Calculated properties

PBEsol+U gives a V₂AgO₆(110) slab in P1̄ (9.9 Å film) (remark: doubtful: it includes the strain energy of another functional's geometry) a γ_surf of 0.4 J/m^2. HISS gives the (010) surface of Co3PdNi6 in P21/m (3.5 Å film) a N(E) within ~0.2 eV of E_F of 0.209 states/eV per atom, a DOS spin polarization near E_F of 6.05 % and a largest atomic spin magnetic moment of 2.246 Bohr magnetons. GGA-PBEsol predicts that a neutral Sb interstitial in Sr₂Ag₄SbAs₃ in P4̄m2 (30-atom cell) has a N(E) within ~0.4 eV of E_F of 0.252 states/eV per atom. GGA-PBEsol predicts that a neutral Zr vacancy defect (next to 1 Sc, 12 Zn and 3 Zr) in ScZr₃Zn₈ in P3m1 (36-atom cell) has a N(E) within ~0.4 eV of E_F of 0.866 states/eV per atom. r2SCAN meta-GGA gives the (010) surface of HgZn2SSe2 in Imm2 (8.1 Å film) a γ_surf of 0.3 J/m^2. HSE06 hybrid DFT gives a GaNbO₄(001) slab in P2/c (4.9 Å film) a γ_surf of 1.1 J/m^2. rVV10 predicts that a LaRhPdP₂(100) slab in P4/nmm (8.4 Å film) has an electron work function of 4.2 eV. HSE06 hybrid DFT gives Sr₄Mg₃ in I4/mmm a N(E) within ~0.2 eV of E_F of 0.766 states/eV per atom. HSE06 hybrid DFT predicts that neutral Ga on the Al site in chalcopyrite GaAlAs₂ (40-atom cell) has a calculated maximum bandgap in the neighbourhood of the Fermi energy of 1.989 eV and a calculated energy gap between occupied and unoccupied states of 1.989 eV. GW (G₀W₀@PBEsol) gives CsTe in Pbam a calculated energy gap of 2.2 eV. HSE06 hybrid DFT predicts that a TaCrB₄(112̄0) slab in P6/mmm (4.6 Å film) (remark: doubtful) has an electron work function of 5.2 eV. HSE06 hybrid DFT gives neutral Cu in an interstitial position in SnSi₇C₂Ge₆ in Imm2 (32-atom cell) a N(E) within ~0.4 eV of E_F of 0.149 states/eV per atom. GGA-PBEsol predicts that MgCd₂ZnS₃Te in Pm has an electron effective mass of 0.15 m_0. r2SCAN meta-GGA predicts that a scheelite-type ScVO₄(001) slab (10.6 Å film) has a calculated energy gap of 2.8 eV. Experiment gives bulk ScVO4 (I41/amd) an optical gap of 3.49 eV (77 K, lowest band of the luminescence excitation spectrum). r2SCAN meta-GGA gives InP a longitudinal acoustic velocity (polycrystalline average) of 4.940 km/s, a S-wave velocity of the polycrystalline material of 2.717 km/s and a Debye temperature (elastic) of 305.4 K. When InP (F-43m) is measured, the longitudinal speed of sound is 4.99 km/s, the transverse speed of sound is 3.08 km/s and the Debye temperature is 425 K (quoted as acoustic-phonon Debye temperature, approximate). GGA-PBEsol predicts that a sheet of TaSnPtS6 has a cell parameter a of 3.513 angstrom, a b-axis length of 18.76 angstrom and a thickness d from the bottommost to the topmost atom of 2.884 angstrom. GGA-PBEsol gives TiNbVSn in F4̄3m a Debye temperature (elastic) of 321.3 K. PBEsol+SOC gives a neutral Mg vacancy defect (site 1 of 3) in Mg₃Cd₃S₅Se in Pm (24-atom cell) (remark: doubtful: the moment doesn't fit the electron count, so bands are partly filled on this k-mesh) a net spin magnetisation per cell of 1.463 Bohr magnetons, a largest atomic spin magnetic moment of 0.292 Bohr magnetons and a largest orbital moment magnitude on any atom of 0.007 Bohr magnetons. HSE06 hybrid DFT gives a Si atom occupying a Ge lattice site (site 2 of 3) in ScGe₂ in C2/c (1 in 32) a ΔE_sub of 0.2 eV. PET-OMat-S (machine-learned potential) gives a Ca₂LaY(110) slab in P4mm (5.3 Å film) a γ_surf of 0.6 J/m^2. r2SCAN meta-GGA predicts that a Si atom occupying a Ge lattice site in BaAu₂GeTe₄ in I222 (1 in 4) has a ΔE_sub of -0.1 eV. PET-OMat-S (machine-learned potential) gives Y₄Zn₄AlPb in P4/m an average volume per atom of 23 Å3/atom. HSEsol gives the (010) surface of La3Rh4Ga2 in C2/m (8.4 Å film) a N(E) within ~0.2 eV of E_F of 0.539 states/eV per atom. r2SCAN+SOC gives a CsCl-type VRu(110) slab (4.2 Å film) an electron work function of 4.7 eV. DFT-LDA gives a Sn atom occupying an In lattice site in ZrNi₄In in F4̄3m (12.5% Sn) a N(E) within ~0.4 eV of E_F of 0.858 states/eV per atom. vdW-DF3-opt2 predicts that a Cd₅S₂Se₃(112̄0) slab in R3m (4.2 Å film) has an E_vac − E_VBM of 6.0 eV. PET-OMat-S (machine-learned potential) gives FePd₆Zn₅ in C2/m a bulk modulus of 142 GPa. LAK predicts that Ru₆GaGe in P6̄m2 has an average volume per atom of 14 Å3/atom. BEEF-vdW gives CdSn5Te5S in Cm (remark: doubtful: it includes the strain energy of another functional's geometry) an enthalpy of formation of -0.3 eV/atom. GGA-PBEsol predicts that the (110) surface of TaRh4Al5 in P4/mmm (8.3 Å film) has an electron work function of 4.7 eV. HISS predicts that a SrCaAu₂Ga₂(112̄0) slab in P3̄m1 (4.6 Å film) (remark: doubtful: it includes the strain energy of another functional's geometry) has a γ_surf of 0.8 J/m^2. HSE06 hybrid DFT gives a Ba₂AgO₄(001) slab in I4/mmm (19.3 Å film) a calculated energy gap of 0.0 eV.